First-principles data

Crystal & Space group & Case & Functional & Remark & Result & expt. \\
\hline
MgO$_3$Si & C2/m & (100) face, thickness t = 12.6 Å & HSE06@PBE & - & computed smallest direct gap 6.473 eV & bulk MgO3Si (enstatite, Pbca): band gap = 8.8 eV (300 K, normal-incidence specular reflectance) \\
rutile GeO$_2$ & P4$_2$/mnm & (101) face, thickness t = 9.7 Å & HSE06@PBE & - & computed band gap 3.68 eV & bulk GeO2 (rutile, P42/mnm): band gap = 4.68 eV \\
BiI$_2$S$_2$Sb & Pmc2$_1$ & 2D sheet, number of layers: 2 & PBEsol+D3(BJ) & - & computed band gap 1.49 eV & - \\
MoPt2-type VPt2 & Immm & (001) surface, 12.6 Å film & WC & - & density of states within about 0.2 eV of the Fermi level 1.170 states/eV per atom & - \\
K & Im-3m & (001) face, thickness t = 7.8 Å & WC & doubtful: the k-mesh, or the interpolation on it, may be too coarse & density of states within about 0.2 eV of the Fermi level 0.962 states/eV per atom & - \\
CdGeSrTe$_4$ & P-42m & (100) face, thickness t = 12.6 Å & PBE & - & computed band gap 0.60 eV & - \\
SSeZn$_2$ & P3m1 & (11-20) face, thickness t = 3.9 Å & RPBE & - & computed band gap 2.96 eV & - \\
TiNbCN & R3m & (11-20) surface, 9.3 Å film & PBE & - & surface energy 2.74 J/m2 & - \\
FeO$_4$Ta & P2$_1$/c & (001) face, thickness t = 5.1 Å & r2SCAN & not the ground state & surface energy 1.19 J/m2 & - \\
theta-Al2O3 & C2/m & (001) surface, 11.0 Å film & PBE & - & electron affinity 3.79 eV & Al2O3 (phase not stated): electron affinity = 1.92 eV \\
Bi$_2$InSbTe$_6$ & - & 2D sheet & PBE+D3 & doubtful & ionization energy 5.27 eV & - \\
monoclinic ZrO2 & P21/c & Y substituting for Zr, 1 in 8 & PBEsol & - & computed widest gap near the Fermi level 3.818 eV; computed gap between filled and empty levels 0.000 eV & undoped ZrO2 (P21/c): band gap = 5.5 eV \\